Calculated properties

| Formula | Symmetry | Case | experiment | Functional | Remark | Highest optical phonon frequency at Γ [cm⁻¹] |
|---|---|---|---|---|---|---|
| Cs₂AgBiBr₆ double perovskite | - | uniaxially strained by -1.5% along [111] | unstrained Cs2AgBiBr6 (Fm-3m): highest zone-centre phonon 177.3 cm⁻¹ (single crystal, multi-wavelength Raman spectroscopy) | DFT (PBEsol) | without LO-TO splitting | 176 |
| NaAgBr2 | P4/mmm | on the lattice of NaAgCl2 | - | DFT (PBEsol) | without LO-TO splitting | 241 |
| GaB₂As₃ | Imm2 | +1% biaxial (001) strain at constant perpendicular cell length | - | DFT (PBE) | without LO-TO splitting | 612 |
| Ca₂TiSnO₆ | P4/mmm | - | - | DFT (PBE) | without LO-TO splitting | 814 |
| GaSb | - | - | highest zone-centre phonon 225.6 cm⁻¹ (zinc blende, Raman scattering) | revPBE | without LO-TO splitting | 208 |
| NbAs | I4₁md | uniaxially strained by -1.5% along [100] | unstrained NbAs (body-centred tetragonal, non-centrosymmetric (C4v), I41md): highest zone-centre phonon 275 cm⁻¹ (single crystal, 300 K, Raman spectroscopy) | DFT (PBEsol) | without LO-TO splitting | 276 |
| SnCO4 | P321 | - | - | MACE-MPA-0 (machine-learned potential) | without LO-TO splitting | 1136 |
| PtNi₂GeSi₂ | Pmm2 | - | - | DFT (PBEsol) | without LO-TO splitting | 434 |
| B1 SrSe | - | - | zone-centre TO phonon 141 cm⁻¹ | DFT (PBE) | without LO-TO splitting | 126 |
| ZnIn₂S₄ | - | 2D sheet, in-plane ε_xx = ε_yy = -2.4% | - | PET-MAD-S 1.6 (machine-learned potential) | without LO-TO splitting | 395 |
| Na₂MgZnAs₂ | P-4m2 | +2% biaxial (001) strain at constant perpendicular cell length | - | PET-MAD-S 1.6 (machine-learned potential) | without LO-TO splitting | 302 |
| BaAl2PbO6 | R32 | - | - | MACE-MPA-0 (machine-learned potential) | without LO-TO splitting | 642 |
| IrO₂ | P4₂/mnm | uniaxial ε_[001] = +2%, ε_⊥ = 0 | unstrained IrO2 (rutile, P42/mnm): highest zone-centre phonon 752 cm⁻¹ (Raman scattering) | DFT-LDA | without LO-TO splitting | 767 |
| TiO₂-II | - | uniaxially strained by +1% along [001] | unstrained TiO2 (rutile, P42/mnm): highest zone-centre phonon 826 cm⁻¹ (B2g, highest Raman-active mode) | vdW-DF-C09 | without LO-TO splitting | 813 |
| rock-salt YSe | Fm-3m | -2% isotropic strain within the (001) plane | - | DFT (PBE) | without LO-TO splitting | 225 |
| CrF2 | P21/c | -1.2% biaxial strain in the (100) plane | - | CHGNet 0.3.0+D3(BJ) (machine-learned potential) | without LO-TO splitting | 351 |
| TiGa₃ | Pm-3m | - | - | PET-OMat-S (machine-learned potential) | without LO-TO splitting | 235 |
| ErNbMo4 | F-43m | - | - | PET-OMat-S (machine-learned potential) | without LO-TO splitting | 321 |
| NbWAl₆ | P4/mmm | P = 8 GPa | - | PET-OMat-S (machine-learned potential) | without LO-TO splitting | 401 |
| VCr₃C₄ | Pmmm | - | - | PET-OMat-S (machine-learned potential) | without LO-TO splitting | 695 |
| tetragonal LiInO₂ | - | - | - | DFT (PBE) | without LO-TO splitting | 532 |
| rock-salt ZnTe | Fm-3m | - | ZnTe (F-43m): highest zone-centre phonon 176.8 cm⁻¹ (inelastic neutron scattering at room temperature) | DFT (PBE) | doubtful; without LO-TO splitting | 67 |
| Ge₂Si | Imm2 | P = 8 GPa | - | DFT (PBEsol) | without LO-TO splitting | 442 |
| CSi2N4 | P21/m | - | - | DFT (PBEsol) | without LO-TO splitting | 1197 |
| B2 YZn | Pm-3m | +2% biaxial (111) strain at constant perpendicular cell length | - | DFT (PBE) | without LO-TO splitting | 149 |
| InGaSe₂ | - | 2D sheet | - | DFT-LDA | without LO-TO splitting | 276 |
| Ga2Al2AsSb3 | R3m | -2.25% uniaxial strain along [0001], other dimensions held | - | PET-OMat-S (machine-learned potential) | without LO-TO splitting | 333 |
| K2NiF4-type Ba₂SnO₄ | - | -2.4% isotropic strain within the (001) plane | - | rigid-ion Morse (force field) | without LO-TO splitting | 771 |
| B2 ZrRu | - | - | - | DFT-LDA | without LO-TO splitting | 194 |
| ZnSn₅O₆ | Cm | - | - | MACE-MPA-0 (machine-learned potential) | without LO-TO splitting | 516 |
| Mo₃TaS₈ | P-6m2 | - | - | GFN1-xTB (tight binding) | doubtful: it relaxed to a cell whose proportions differ from the given one's by over 8%; without LO-TO splitting | 407 |
| MgPb | P4/mmm | +3.6% isotropic strain within the (001) plane | - | DFT (PBE) | without LO-TO splitting | 137 |